Computed values

r2SCAN+rVV10 gives ReCoP (Pnma) a largest atomic moment of 0.81 μB, a magnetisation of 0.32 T, a size of the spin polarisation at Fermi level of 7 % and a lead of parallel spins over the best other order of 15 meV per magnetic atom.

DFT (r2SCAN) predicts that Gd2Lu3Pb3 (P63/mcm, #193) has a largest atomic moment of 7.35 μB, a magnetisation of 0.00 T, a size of the spin polarisation at Fermi level of 0.0 % and a lead of parallel spins over the best other order of -3 meV per magnetic atom.

r2SCAN+U predicts that Na2Ni3(PO4)2(OH)2 (C2/m) has a largest atomic moment of 1.69 μB, a magnetisation of 0.00 T and a lead of parallel spins over the best other order of -3 meV per magnetic atom.

DFT (r2SCAN) predicts that Y2Ru2O7 pyrochlore (remark: the magnetic order is undecided) has a largest atomic moment of 1.18 μB and a magnetisation of 0.00 T. In experiments on Y2Ru2O7 (Fd-3m), the ordered moment is 1.36 μB (cubic pyrochlore, for Ru, neutron powder diffraction).

DFT (r2SCAN) gives K2Cu3FeS4 (P42/nnm, #134) a largest atomic moment of 3.41 μB, a magnetisation of 0.00 T and a lead of parallel spins over the best other order of -29 meV per magnetic atom. Measurements on K2Cu3FeS4 (tetragonal ThCr2Si2 type, I4/mmm) find an ordered moment of 3.02 μB (for Fe, 1.7 K, neutron powder diffraction).

r2SCAN+U gives FeAlO3 (R32, #155) a largest atomic moment of 3.92 μB, a magnetisation of 0.00 T and a lead of parallel spins over the best other order of -107 meV per magnetic atom. When FeAlO3 (orthorhombic, Pna21) is measured, the saturation moment per atom is 0.08 μB (powder, approximate, spontaneous magnetization per Fe).

DFT (r2SCAN) gives CeNiSn (Pnma, #62) a largest atomic moment of 0.87 μB, a magnetisation of 0.00 T, a size of the spin polarisation at Fermi level of 0.0 % and a lead of parallel spins over the best other order of -1 meV per magnetic atom.

DFT (r2SCAN) gives Na3Ni2SbO6 (Fddd) a largest atomic moment of 1.62 μB, a magnetisation of 0.00 T and a lead of parallel spins over the best other order of -46 meV per magnetic atom.

r2SCAN+U+rVV10 gives MnSbF8 (P-1, #2) a largest atomic moment of 3.28 μB and a magnetisation of 0.33 T.

DFT (r2SCAN) gives AgRhF6 (P-1, #2) a largest atomic moment of 0.69 μB, a magnetisation of 0.22 T and a lead of parallel spins over the best other order of 9 meV per magnetic atom.

DFT (r2SCAN) gives ZrMn6Ge6 (Immm, #71) a largest atomic moment of 2.50 μB, a magnetisation of 0.86 T, a size of the spin polarisation at Fermi level of 8 % and a lead of parallel spins over the best other order of 30 meV per magnetic atom. In the lab, ZrMn6Ge6 (P6/mmm) shows an ordered moment of 2.15 μB (for Mn, 2 K, neutron powder diffraction).

r2SCAN+U predicts that NaMnF5 (C2/c, #15) has a largest atomic moment of 2.43 μB, a magnetisation of 0.00 T and a lead of parallel spins over the best other order of -1 meV per magnetic atom.

DFT (r2SCAN) gives Mn2C (I41/amd, #141) a largest atomic moment of 3.04 μB, a magnetisation of 0.00 T, a size of the spin polarisation at Fermi level of 0.0 % and a lead of parallel spins over the best other order of -16.5 meV per magnetic atom.

DFT (r2SCAN) predicts that MnCoZnAs (I41/amd, #141) has a largest atomic moment of 3.93 μB, a magnetisation of 0.00 T, a size of the spin polarisation at Fermi level of 0.0 % and a lead of parallel spins over the best other order of -26.5 meV per magnetic atom.

r2SCAN+rVV10 gives CrI2 (I41/amd, #141) a largest atomic moment of 3.69 μB, a magnetisation of 0.00 T and a lead of parallel spins over the best other order of -10 meV per magnetic atom. Experiment gives CrI2 (Cmc21) an ordered moment of 2.95 μB (for Cr, 8 K, time-of-flight neutron powder diffraction).

r2SCAN+U+rVV10 predicts that VOBr2 (Imm2) (remark: the magnetic order is undecided) has a largest atomic moment of 0.76 μB, a magnetisation of 0.14 T and a lead of parallel spins over the best other order of 0.0 meV per magnetic atom.

r2SCAN+rVV10 predicts that pyrite-type NiS2 (Pa-3, #205) has a largest atomic moment of 1.29 μB, a magnetisation of 0.00 T and a lead of parallel spins over the best other order of -90 meV per magnetic atom. When NiS2 (Pa-3) is measured, the ordered moment is 1.2 μB (for Ni, at 1.5 K, by neutron diffraction, on a powder).

r2SCAN+U gives Na3Mn2Sb3O12 (P1, #1) (remark: the magnetic order is undecided) a largest atomic moment of 4.23 μB, a magnetisation of 0.10 T and a lead of parallel spins over the best other order of -1 meV per magnetic atom.

DFT (r2SCAN) gives CsMnSbSe4 (I-4, #82) a largest atomic moment of 4.30 μB, a magnetisation of 0.00 T and a lead of parallel spins over the best other order of -11 meV per magnetic atom.

r2SCAN+U gives MgMnCl4 (P2/c, #13) (remark: the magnetic order is undecided) a largest atomic moment of 4.51 μB, a magnetisation of 0.00 T and a lead of parallel spins over the best other order of 0.0 meV per magnetic atom.

DFT (r2SCAN) gives CmB12 (Fm-3m, #225) a largest atomic moment of 6.51 μB, a magnetisation of 0.00 T, a size of the spin polarisation at Fermi level of 0.0 % and a lead of parallel spins over the best other order of -103 meV per magnetic atom.

DFT (r2SCAN) gives SrNi (P63/mmc) a largest atomic moment of 0.45 μB, a magnetisation of 0.03 T, a size of the spin polarisation at Fermi level of 29 % and a lead of parallel spins over the best other order of 15 meV per magnetic atom.

r2SCAN+rVV10 gives Na3Fe4O8 (P1, #1) a largest atomic moment of 3.45 μB, a magnetisation of 0.06 T and a lead of parallel spins over the best other order of -366.9 meV per magnetic atom.

DFT (PBE) predicts that Sr2CoN2 (I4/mmm, #139) has a largest atomic moment of 1.23 μB, a magnetisation of 0.21 T, a size of the spin polarisation at Fermi level of 12 % and a lead of parallel spins over the best other order of 8 meV per magnetic atom.

DFT (r2SCAN) predicts that SrPu2O6 (P3112, #151) has a largest atomic moment of 2.93 μB, a magnetisation of 0.59 T and a lead of parallel spins over the best other order of 20 meV per magnetic atom.

DFT (r2SCAN) predicts that KYbO2 (I-42d) has a largest atomic moment of 0.95 μB, a magnetisation of 0.15 T and a lead of parallel spins over the best other order of 0.0 meV per magnetic atom. In experiments on KYbO2 (R-3m), the saturation moment per atom is 0.3675 μB (powder, 0.54 K, pulsed-field magnetization).

DFT (PBE) predicts that GdScBi (I4/mmm, #139) has a largest atomic moment of 7.19 μB, a magnetisation of 1.16 T, a size of the spin polarisation at Fermi level of 27 % and a lead of parallel spins over the best other order of 15 meV per magnetic atom.

DFT (r2SCAN) gives Rb2CoVCl6 (Pnnm, #58) a largest atomic moment of 2.42 μB, a magnetisation of 0.00 T and a lead of parallel spins over the best other order of -155 meV per magnetic atom.

DFT (r2SCAN) predicts that RbFeF3 (P4/mmm, #123) has a largest atomic moment of 3.41 μB, a magnetisation of 0.00 T and a lead of parallel spins over the best other order of -68 meV per magnetic atom. In experiments on RbFeF3 (perovskite, Pm-3m), the ordered moment is 4.3 μB (for Fe, neutron diffraction). In experiments on RbFeF3 (phase not stated), the saturation moment per atom is 0.103 μB (1.46 K, weak spontaneous moment).

DFT (r2SCAN) predicts that Ba2CoSbO6 (R-3m, #166) has a largest atomic moment of 2.95 μB, a magnetisation of 0.00 T and a size of the spin polarisation at Fermi level of 0.0 %.

DFT (r2SCAN) gives KCuF4 (P4/mbm, #127) a largest atomic moment of 1.11 μB, a magnetisation of 0.00 T and a lead of parallel spins over the best other order of -210 meV per magnetic atom.

DFT (PBE) predicts that Pd2MnSn (P4/mmm, #123) has a largest atomic moment of 3.94 μB, a magnetisation of 0.00 T, a size of the spin polarisation at Fermi level of 0.0 % and a lead of parallel spins over the best other order of -19 meV per magnetic atom. When Pd2MnSn (Fm-3m) is measured, the ordered moment is 4.2 μB (for Mn) and the saturation moment per atom is 1.058 μB (saturation magnetisation).